At the PBEsol level, ordered In2STe1.5Se0.5 (P1) shows a V/N of 31.1 Å³ per atom. According to vdW-DF3-opt2, Zn2Sn2AsBiSb2 (C2) has a V/N of 30.9 Å³ per atom. According to r2SCAN, ScTlGeI6 (P312) has a V/N of 42.0 Å³ per atom. At the Stillinger-Weber (force field) level, ZnSe (zinc monoselenide) (R3m) (+2% biaxial strain in the (0001) plane) (remark: without LO-TO splitting) shows an ω_max(Γ) of 331 1/cm. As measured, unstrained ZnSe (zinc blende, F-43m) has a highest zone-centre phonon of 205 cm⁻¹ (powder, 300 K, Raman scattering). According to rVV10, Nb3Te2 (I4/mmm) (+1% biaxial strain in the (001) plane) has an electronic DOS in a window of about ±0.2 eV centered on the Fermi energy of 0.558 states/eV per atom, a strain energy E_s of 3.651 meV per atom and an average in-plane normal stress (+ tensile, − compressive) of 2.315 GPa. According to GW (G0W0@LDA), Rb2SrSnS4 (I-42m) has a theoretical electronic band gap of 3.84 eV. According to optB88-vdW, Pd3Au (Pmm2) has a V/N of 16.0 Å³ per atom. At the HSE06 level, Ta2MoPd (P4/mmm) shows a frequency of the lowest Γ-point optical mode (negative values denote imaginary frequencies) of 104.3 1/cm. According to HSE06+D3(BJ), ordered CdBr0.25Cl1.75 (Pm) has a conduction-band effective mass of 0.35 m₀. At the r2SCAN+SOC level, Rh3Pt (I4/mmm) shows an electronic DOS in a window of about ±0.2 eV centered on the Fermi energy of 1.393 states/eV per atom and an average band velocity magnitude at E_F of 3.893 10⁵ m/s. At the r2SCAN+D3(BJ)-ATM level, Ca2ThTe3S (Amm2) shows a V/N of 34.1 Å³ per atom. According to r2SCAN, NaIBr2 (P6_3/mmc) has a V/N of 37.2 Å³ per atom. According to HSE06, Au2SnSb (R-3m) has a heat of formation of -0.01 eV per atom. According to PBEsol, Sr2Al2Si2P5N (P1) has a Debye temperature Θ_D from the average sound velocity of 388.9 K. According to r2SCAN+D3(BJ), H2SO4 (sulphuric acid) (C2/c) (at 1.5 GPa) (remark: without LO-TO splitting) has an ω_max(Γ) of 3124 1/cm. At the PET-OMat-S (machine-learned potential) level, PtCuGa2 (I-4m2) shows a V/N of 14.6 Å³ per atom. At the r2SCAN level, LaCo3Pd2 (Cmmm) (-1% uniaxial strain along [010]) shows a magnetic moment per atom of 0.85 μB/atom. At the LDA level, Ta2O3 (C2/c) shows a heat of formation of -2.67 eV per atom. At the N12 level, PbCdSn2Se4 (Pmmm) (+1.12% shear strain between [100] and [010]) shows a strain energy E_s of 0.122 meV per atom and a τ of 0.145 GPa. According to HSE06, CoAgSn2 (P-3m1) has an electronic DOS in a window of about ±0.2 eV centered on the Fermi energy of 0.437 states/eV per atom and an average band velocity magnitude at E_F of 8.099 10⁵ m/s. According to HISS, CaPb4Se3S2 (Cm) has a theoretical electronic band gap of 1.64 eV. According to r2SCAN, Al3NiPt4 (I4/mmm) has a heat of formation of -0.87 eV per atom. At the r2SCAN+rVV10 level, ZrCuGa2 (P4/nmm) shows a V/N of 16.3 Å³ per atom. At the HSE06 level, zircon-type BNbO4 shows a theoretical smallest valence-to-conduction band gap at the same k-point of 4.302 eV.